Calculated properties

Calculations on ScAgGa (P-6m2) (+1.5% uniaxial strain along [1-100], other dimensions held) with LDA yield a calculated energy gap of 0.00 eV.

Calculations on Ti2IrAl3 (R-3m) with SevenNet-0 (machine-learned potential) (remark: without LO-TO splitting) yield a highest phonon wavenumber at q = 0 (without LO–TO splitting) of 474 cm⁻¹.

Calculations on γ′-Ni3Al (+2% uniaxial strain along [001]) with r2SCAN yield a D(E) averaged from about 0.2 eV below to about 0.2 eV above E_F of 0.565 states/eV per atom, an average Fermi velocity of 3.113 10⁵ m/s, a degree of spin polarisation around E_F of -62.41 %, a maximum site-projected spin moment of 0.354 μ_B, an elastic strain energy of 2.118 meV atom⁻¹ and a σ_uniaxial (tensile > 0) of 3.161 GPa. When unstrained Ni3Al (cubic Cu3Au type (L1_2), Pm-3m) is measured, the ordered moment is 0.075 μB (for Ni, magnetisation).

With PBEsol, we obtain for Pb6SeSTe4 (C2/m) (remark: doubtful) an electron effective mass of 0.12 m_0.

Calculations on WPt4 (I4/m) with PET-OMat-S (machine-learned potential) yield a shear modulus (VRH average) of 96.41 GPa, a modulus of elasticity (Hill average) of 257.6 GPa, an elastic modulus C11 of 366.6 GPa, an elastic modulus C12 of 190.7 GPa, an elastic modulus C13 of 222.1 GPa and an elastic modulus C33 of 353.4 GPa.

Calculations on Sc4HfTiIr6 (C2/m) with HSE06 yield a V/N of 16.4 Å³/atom.

Calculations on GdAgO2 (R-3m) with HSE06 yield a maximum site-projected spin moment of 6.934 μ_B.

With vdW-DF3-opt1, we obtain for Mg3CdO4 (P-43m) an electron effective mass of 0.28 m_0.

Calculations on MgSc2Ag (Fm-3m) with PBEsol+SOC yield a formation enthalpy of -0.13 eV/atom.

Calculations on h-BN (+1.5% shear strain between [0001] and [1-100]) with evGW@r2SCAN yield a calculated energy gap of 6.70 eV. Experiment gives unstrained BN (hexagonal, P63/mmc) a band gap of 6.4 eV (approximate).

Calculations on CsKGa2Pb2 (P4mm) with AM05 yield a formation enthalpy of -0.10 eV/atom.

Calculations on Ga2BNSb2 (Imm2) with r2SCAN yield a V/N of 18.4 Å³/atom.

With HSE06+D3(BJ), we obtain for ZrSn2S2Se4 (C2/m) a calculated energy gap of 0.84 eV.

Calculations on ZrV2Al2 (P4/mbm) with vdW-DF2 yield a V/N of 16.9 Å³/atom.

With optB86b-vdW, we obtain for NbPdGeSi (Pmn2_1) a D(E) averaged from about 0.2 eV below to about 0.2 eV above E_F of 0.809 states/eV per atom.

With HSE06, we obtain for BaPbLu4O8 (Amm2) an average distance from Pb to its 6 nearest neighbors of 2.659 angstrom.

Calculations on rock-salt ZrN (Fm-3m) (+1.5% biaxial strain in the (111) plane) with TM yield an in-plane ρλ product of 6.801 10⁻¹⁶ Ω m², an out-of-plane (c-axis) ρλ product of 6.866 10⁻¹⁶ Ω m², an elastic strain energy of 6.551 meV atom⁻¹ and a ⟨σ_∥⟩ (tension positive) of 6.058 GPa.

Calculations on Zn4Hf4Bi3Sb (I4mm) with HSE06 yield a D(E) averaged from about 0.4 eV below to about 0.4 eV above E_F of 0.339 states/eV per atom and a formation energy referenced to the P4/nmm phases of ZnHfBi and ZnHfSb of 4.382 meV atom⁻¹.

Calculations on Ca4PAsI2 (P2/m) with PET-MAD-S 1.6+D3(BJ) (machine-learned potential) yield a shear modulus (VRH average) of 22.24 GPa, a modulus of elasticity (Hill average) of 55.06 GPa, a Poisson's ratio (Voigt–Reuss–Hill average) of 0.238, a v_L (polycrystal) of 4.219 km/s, a polycrystalline shear wave velocity of 2.473 km/s and a Debye characteristic temperature from elastic data of 263.6 K.

Calculations on CaAgO2 (P4/mmm) with HSE06 yield a formation enthalpy of -1.36 eV/atom.

Calculations on BiOI (C2/m) with MS-PBEl (remark: doubtful: it includes the strain energy of another functional's geometry) yield a formation enthalpy of -0.76 eV/atom.

Calculations on Al3As2Sb (Imm2) with PBEsol (remark: without LO-TO splitting) yield a highest phonon wavenumber at q = 0 (without LO–TO splitting) of 351 cm⁻¹.

Calculations on Pt5InP (P4/mmm) with r2SCAN yield a D(E) averaged from about 0.2 eV below to about 0.2 eV above E_F of 0.176 states/eV per atom.

With r2SCAN, we obtain for perovskite YRuO3 a lowest Γ-point phonon frequency excluding acoustic modes (imaginary reported as negative) of 94.57 cm⁻¹.

With PBEsol, we obtain for CsTlTeSe4 (Cm) an electron effective mass of 0.26 m_0.

Calculations on RhNiMg2 (P4/mmm) with PBEsol (remark: without LO-TO splitting) yield a highest phonon wavenumber at q = 0 (without LO–TO splitting) of 344 cm⁻¹.

With LDA, we obtain for InTe (P-3m1) a lowest Γ-point phonon frequency excluding acoustic modes (imaginary reported as negative) of 35.88 cm⁻¹.

With r2SCAN, we obtain for FrOsF6 (R-3m) (-2% biaxial strain in the (10-10) plane) a lowest Γ-point phonon frequency excluding acoustic modes (imaginary reported as negative) of -39.92 cm⁻¹.

With r2SCAN, we obtain for Ti3GaN2 (P63/mmc) a V/N of 11.8 Å³/atom.

Calculations on W2CrSe4Te2 (P3m1) (-3.6% uniaxial strain along [0001]) with LDA+U (remark: not the ground state; doubtful) yield a calculated minimum direct band gap of 0.816 eV.

With RPA@r2SCAN, we obtain for Li2O (P42/mnm) (started as Pnnm) (remark: doubtful: it includes the strain energy of another functional's geometry) an energy per atom referenced to the Fm-3m structure of 71.18 meV atom⁻¹.

Calculations on HfWPt4 (Pmmm) with r2SCAN yield a formation enthalpy of -0.69 eV/atom.